1. tetragonal V2CrRh9 (P4/mmm, No. 123), constrained to the V2CrCo9 lattice: r2SCAN DOS within ~0.4 eV of EF 0.562 states/eV per atom, spin polarisation near the Fermi level 24.18 %, G_VRH 354.1 GPa, isotropic Young's modulus in the Voigt–Reuss–Hill (VRH) scheme 925.7 GPa, C11 1107 GPa, C12 645.7 GPa
2. monoclinic C14H24Sn2 (C2/m, No. 12): r2SCAN+D3(BJ) E_form -0.04 eV per atom
3. monoclinic C6H8N2 (P21/c, No. 14): rVV10 calculated Eg (direct) 2.643 eV
4. orthorhombic Fe3Co4Si (Cmmm, No. 65): PBEsol mean atomic volume 10.8 A^3/atom
5. orthorhombic Sr2CaSe3 (Cmcm, No. 63), +3.38% shear deformation between [001] and [010]: HSEsol calculated energy band gap 2.52 eV
6. dry ice (CO2), pressure: 1 GPa: LDA (remark: without LO-TO splitting) maximum zone-center phonon frequency (no LO-TO splitting) 2421 cm-1; vs measured: CO2 (alpha-CO2 (cubic), Pa-3): highest zone-centre phonon = 2344 cm⁻¹ (film, 65 K, infrared transmission spectroscopy)
7. monoclinic WO3 (P21/c), +1.5% biaxial strain in the (010) plane, other dimensions held: HSE06 (remark: doubtful) harmonic average of the effective mass of holes over crystal directions 1.543 m0
8. Nb4PbC2 (R-3m): HSE06 E_form -0.47 eV per atom
9. cubic V6NiPd (Pm-3, No. 200): PBEsol E_form -0.15 eV per atom
10. tetrataenite (NiFe): LDA DOS within ~0.2 eV of EF 0.711 states/eV per atom, mean magnitude of the group velocity on the Fermi surface 4.160 10⁵ m/s, spin polarisation near the Fermi level -18.72 %, maximum spin magnetic moment on a single atom 2.409 μ_B; vs measured: Fe0.5Ni0.5 (alloy, Fm-3m): ordered moment = 2.6 μB (for Fe, neutron diffraction and magnetometry)
11. tetragonal CaCo2Ge2 (I4/mmm, No. 139), constrained to the CaCo2Sn2 lattice: HSE06 (remark: doubtful: the cell isn't fully relaxed) calculated energy band gap 0.00 eV
12. monoclinic Li2CdSiS2Te2 (C2, No. 5): PBEsol density 4.028 g/cm³, mean NN distance 2.358 Å, unit-cell parameter a 12.86 Å, unit-cell edge length b 5.833 Å, lattice constant c 5.682 Å, conventional unit cell angle β 113.6 deg
13. CuZn2AlTe4 (Ama2): HSE06 E_form -0.55 eV per atom
14. ZnCl2, sheet, biaxially strained in plane by +1.5%: PBEsol+U (remark: without LO-TO splitting) maximum zone-center phonon frequency (no LO-TO splitting) 271 cm-1
15. Sc2YAlN4 (Cmm2): PBEsol (remark: doubtful: it relaxed to a cell whose proportions differ from the given one's by over 8%) E_form -1.70 eV per atom
16. trigonal Co5RhPt2 (P3m1, No. 156): PBEsol+DMFT highest long-lived on-site d-electron moment in the paramagnetic (PM) phase 1.287 μ_B, instantaneous d-shell moment (maximum over sites) 1.799 μ_B, quasiparticle mass enhancement 2.695
17. monoclinic SrCa4MgO6 (C2/m, No. 12): MS2 (remark: doubtful: it includes the strain energy of another functional's geometry) E_form -2.93 eV per atom
18. tetragonal Sr5Bi2OTe (P4/mmm, No. 123), pressure: 4.5 GPa: PBEsol mean atomic volume 29.5 A^3/atom
19. monoclinic C2H8N4O3 (P21/c, No. 14): r2SCAN+D3(BJ) (remark: without LO-TO splitting) maximum zone-center phonon frequency (no LO-TO splitting) 3527 cm-1
20. Hf4MnCu (P4/mmm), -1% uniaxial strain along [100]: PBEsol magnetization M 0.07 Bohr magnetons per atom
21. trigonal Zr2TiVS8 (P-3m1, No. 164), pressure: 2 GPa: SCAN magnetization M 0.08 Bohr magnetons per atom
22. hexagonal TiPtSi (P63mc, No. 186): PBEsol bulk elastic modulus 177 GPa
23. tetragonal Ti4WCu3 (P4/mmm, No. 123): PBEsol+SOC DOS within ~0.2 eV of EF 1.012 states/eV per atom, maximum spin magnetic moment on a single atom 0.603 μ_B, max. abs. orbital moment on a single atom 0.005 μ_B
24. rhombohedral Hf5C4O (R-3m, No. 166): PBEsol (remark: doubtful: two programs disagree under PBEsol) E_form -1.34 eV per atom
25. trigonal SrYZn2Ga2 (P-3m1, No. 164): r2SCAN calculated energy band gap 0.00 eV
26. tetragonal NaBaCdAs (P4/nmm, No. 129): PET-OMat-S (machine-learned potential) mean atomic volume 31.2 A^3/atom
27. monoclinic CoB2O4 (C2/c, No. 15), parallel spin configuration: LDA magnetization M 0.43 Bohr magnetons per atom
28. triclinic CH3N3O2Se (P-1, No. 2): r2SCAN+D3(BJ) (remark: doubtful) effective mass of electrons 3.51 m0
29. Co5Pt4Ni (Pmmm): MACE-MPA-0 (machine-learned potential) E_form -0.07 eV per atom
30. tetragonal Ni3In (I4/mmm, No. 139): PBEsol E_form -0.08 eV per atom; vs measured: Ni3In (P63/mmc): formation enthalpy = -47.1 kJ/mol (at 298 K)
31. trigonal NbW3Se5Te3 (P3m1, No. 156): HSE06 calculated energy band gap 0.00 eV
32. C17H15NO4 (P1), -2% biaxial strain in the (001) plane: B3LYP calculated energy band gap 3.69 eV